Computed values

1. SrLaNiH5 (P2_1/m): DFT-r2SCAN ΔHf -0.60 eV per atom
2. Nb2ON2F (P-1): DFT-r2SCAN ΔHf -2.02 eV per atom
3. GaSi4As (P2_12_12_1): r2SCANh ΔHf 0.01 eV per atom
4. NiO2 (Fd-3m): r2SCAN+U+rVV10 ΔHf -0.66 eV per atom
5. LaZnAl3 (I4mm): DFT-r2SCAN ΔHf -0.47 eV per atom
6. HfTaAl6 (P4/mmm): DFT-r2SCAN ΔHf -0.40 eV per atom
7. LuCuCdZnTe4 (R3m): r2SCAN+rVV10 ΔHf -0.71 eV per atom
8. HfTiO4 (P-1): DFT-r2SCAN ΔHf -3.55 eV per atom [experimental value: HfTiO4 (orthorhombic alpha-PbO2 type, disordered, Pbcn): formation enthalpy -2034 kJ/mol (powder, 298 K, oxide-melt solution calorimetry with tabulated oxide enthalpies)]
9. Be3SiO5 (P-1): DFT-r2SCAN ΔHf -2.93 eV per atom
10. Ba5Nb5O14 (P2/m): DFT-r2SCAN ΔHf -2.98 eV per atom
11. TiV2O6 (P4_2/mnm): DFT-r2SCAN ΔHf -2.83 eV per atom
12. Mg4HgSiB4 (P-6m2): DFT-r2SCAN ΔHf -0.09 eV per atom
13. Lu2Pt2BiSb (I-42d): r2SCAN+rVV10 ΔHf -1.20 eV per atom
14. NiCuBe6 (Fm-3m): DFT-r2SCAN ΔHf -0.15 eV per atom
15. SrBi3 (Pm-3m): r2SCAN+rVV10 ΔHf -0.51 eV per atom
16. HfNb2Cu (C2/m), no spin: DFT-r2SCAN ΔHf -0.06 eV per atom
17. Sc4As3Se (Cmmm): DFT-r2SCAN ΔHf -1.70 eV per atom
18. Cs2Ge4O9 (P2_12_12_1): r2SCAN0 ΔHf -1.89 eV per atom
19. InAl2BiSb2 (Imm2): r2SCAN+rVV10 ΔHf -0.14 eV per atom
20. CaHf6TiCo6PtSb7As (R3m): DFT-r2SCAN ΔHf -0.79 eV per atom
21. SnGeTeS (R3m): r2SCAN+rVV10 ΔHf -0.22 eV per atom
22. ordered Mg0.5Cd0.5I2 (I-4): DFT-r2SCAN ΔHf -0.95 eV per atom
23. MnBe3 (Pm-3m): DFT-PBEsol ΔHf -0.15 eV per atom
24. SiP (P-3m1): DFT-r2SCAN ΔHf -0.17 eV per atom [experimental value: SiP (Cmc21): formation enthalpy -15 kcal/mol, or -0.325 eV/atom]
25. K3Ag (C2/m): DFT-r2SCAN ΔHf 0.03 eV per atom
26. K6O (I4/mmm): DFT-r2SCAN ΔHf -0.48 eV per atom
27. LiH (P6_3/mmc): DFT-r2SCAN ΔHf -0.45 eV per atom [experimental value: LiH (rock salt, Fm-3m): formation enthalpy -90 kJ/mol (298 K)]
28. vaterite-type YbBO3 (C2/c): DFT-r2SCAN ΔHf -3.15 eV per atom
29. ThTe2O6 (Pbcn): r2SCAN+rVV10 ΔHf -2.13 eV per atom
30. Mg2Zr2WO6(BO3)2 (C2): DFT-r2SCAN ΔHf -2.98 eV per atom
31. Tl2SrSb4Si4O20 (P-31m): r2SCAN+rVV10 ΔHf -2.25 eV per atom
32. CaYBiTe2 (P4/nmm): r2SCAN+rVV10 ΔHf -1.44 eV per atom